* Hg₂SeTe (R3m): PBE0 (remark: doubtful: the k-mesh, or the interpolation on it, may be too coarse) calculated E_g (direct) 0.442 eV
* W₂CsO₆ (Fd-3m): PBEsol (remark: doubtful) density of electronic states g(E) within roughly 0.4 eV on either side of the Fermi level 0.503 states/eV per atom
* Ni₃Rh₄Fe₇ (Pm), using the Fe₇Co₄Ni₃ cell parameters: PBE density of electronic states g(E) within roughly 0.4 eV on either side of the Fermi level 1.061 states/eV per atom, spin polarization near the Fermi level 10.19 %, maximum atom-resolved spin moment 2.381 μ_B
* HgSiO3 (C2/m): MACE-MPA-0 (machine-learned potential) volume per atom 12 Å^3/atom
* SnZrSrBaO₆ (Pmmm): MACE-MPA-0 (machine-learned potential) lowest optical phonon frequency at Γ (imaginary shown as negative) -80.06 cm^-1
* Fe₂Th (Fd-3m), pressure: 3 GPa: r²SCAN a 7.405 Å, theoretical density 11.25 g/cm^3, average nearest-neighbor distance ⟨d_NN⟩ 2.769 Å, min. Fe–1NN distance 2.618 Å, d_max from Fe to its first coordination shell 2.618 Å, volume change -2.966 %
* YTaO4 (P21), +0.5% biaxial strain in the (010) plane: HSE06@PBE calculated E_g 5.1 eV; vs experimental value: unstrained YTaO4 (phase not stated): optical gap 5.2 eV (luminescence excitation spectrum)
* HfTi4Cr2N7 (R3m): PBE theoretical density 6.992 g/cm^3, average nearest-neighbor distance ⟨d_NN⟩ 2.116 Å, a 3.037 Å, c-axis length 51.04 Å, average distance from the Cr site to its 6 nearest neighbors 2.092 Å
* NbTaCu₆Te₈ (P-42m), (110) plane strained biaxially by -1.6%: PBEsol out-of-plane strain normal to (110) 1.035 %
* Al₄P₃Sb (R3m), -1% strain applied along the [0001] axis: PET-MAD-S 1.6+D3(BJ) (machine-learned potential) strain-induced change in total energy 1.005 meV per atom, applied uniaxial stress (σ > 0 for tension) -1.392 GPa
* ZrMoO5 (I4mm), at 12 GPa: SevenNet-l3i5 (machine-learned potential) volume per atom 16 Å^3/atom
* wurtzite CdS (P63mc), +2% uniaxial strain along [11-20]: PBEsol a 4.109 Å, c-axis length 6.669 Å, theoretical density 4.850 g/cm^3, average nearest-neighbor distance ⟨d_NN⟩ 2.520 Å, min. Cd–1NN distance 2.520 Å, d_max from Cd to its first coordination shell 2.526 Å; vs experimental value: unstrained CdS (P63mc): density 4.82 g/cm³ (300 K); unstrained CdS (wurtzite, P63mc): a = 4.137, c = 6.717 Å
* SnMo₃S₄Se₄ (Pmm2): GFN1-xTB (tight binding) (remark: doubtful: it relaxed to a cell whose proportions differ from the given one's by over 8%) density of electronic states g(E) within roughly 0.4 eV on either side of the Fermi level 0.288 states/eV per atom, Hill-averaged shear modulus G_H 16.88 GPa, Hill-averaged Young's modulus 45.47 GPa
* SiZrO₄ (P-4m2), pressure: 3 GPa: rigid-ion Morse (force field) volume per atom 10 Å^3/atom; vs experimental value: SiZrO4 (I41/amd) at ambient pressure: volume 10.94 Å³/atom (diffraction)
* Au₂PCl (R3m): r²SCAN volume per atom 22 Å^3/atom
* ZrHf₃O₈ (P-4m2), +3% equibiaxial strain in (110), other strain components zero: PBE conduction-band effective mass 1.08 m₀
* Ag₂Ba₂PAs (P-6m2): PBEsol E_f -0.8 eV/atom
* HfZr5N6 (P2/m), +1.2% biaxial strain in the (001) plane: PBEsol density of electronic states g(E) within roughly 0.4 eV on either side of the Fermi level 0.321 states/eV per atom, strain-induced change in total energy 5.156 meV per atom, average in-plane normal stress (+ tensile, − compressive) 5.546 GPa
* sillimanite (Al₂SiO₅) (Pnma), (100) plane strained biaxially by -0.8%: PBEsol conduction-band effective mass 0.42 m₀
* Ga₅CoLu (P4/mmm), ε = -3% along [001], all other strain components zero: LDA density of electronic states g(E) within roughly 0.2 eV on either side of the Fermi level 0.263 states/eV per atom, strain-induced change in total energy 9.798 meV per atom, applied uniaxial stress (σ > 0 for tension) -6.899 GPa
* B₃AlAs₂Bi₂ (Cm): PET-OMat-S (machine-learned potential) volume per atom 20 Å^3/atom
* HfVTiO6 (P3m1), at 5 GPa: LDA volume change -1.666 %
* Ni₃Pt₂Co₃ (P4mm): PBE net magnetic moment μ 1.0 Bohr magnetons per atom
* Mg₆BSi₂ (P-62m): PBE C33 97.08 GPa, C44 37.94 GPa, ν_H 0.227, longitudinal wave velocity of the polycrystalline aggregate 7.319 km s⁻¹, aggregate shear-wave velocity V_S 4.348 km s⁻¹, Debye temperature Θ_D from the average sound velocity 548.7 K
* TaNb3N4 (P3m1): MACE-MPA-0 (machine-learned potential) C44 40.50 GPa, ν_H 0.411, longitudinal wave velocity of the polycrystalline aggregate 5.779 km s⁻¹, aggregate shear-wave velocity V_S 2.244 km s⁻¹, Debye temperature Θ_D from the average sound velocity 323.2 K
* tetragonal zirconium(IV) oxide, (110) plane strained biaxially by +1.5%: LDA calculated E_g (direct) 3.956 eV; vs experimental value: ZrO2 (tetragonal, P42/nmc): smallest direct gap 5.87 eV (film, nanostructure, 5 nm layers in Al2O3 nanolaminate, Al2O3 absorption subtracted, optical transmission and reflection)
* MoWO₆, 2D slab: HSE06 (remark: doubtful) IP 9.8 eV
* Si₃GeSn₂ (P3m1): SCAN (remark: doubtful: it includes the strain energy of another functional's geometry) E_f 0.1 eV/atom
* Mn₃WNa₂O₈ (C2/c): PBE+U maximum atom-resolved spin moment 4.590 μ_B
* GaAl2N3 (P-3m1): HSEsol calculated E_g (direct) 3.990 eV; vs experimental value: GaAl2N3 (alloy, P63mc): band gap 4.87 eV (film, optical transmittance and reflectance)
* HfO2 (P42/nmc), +1.6% uniaxial strain along [100]: PBEsol strain-induced change in total energy 1.986 meV per atom, applied uniaxial stress (σ > 0 for tension) 3.699 GPa
* CoAg (P3m1), -1.5% biaxial strain in the (0001) plane: r²SCAN density of electronic states g(E) within roughly 0.2 eV on either side of the Fermi level 0.472 states/eV per atom, mean Fermi speed 5.820 10⁵ m/s, spin polarization near the Fermi level -44.70 %, maximum atom-resolved spin moment 1.907 μ_B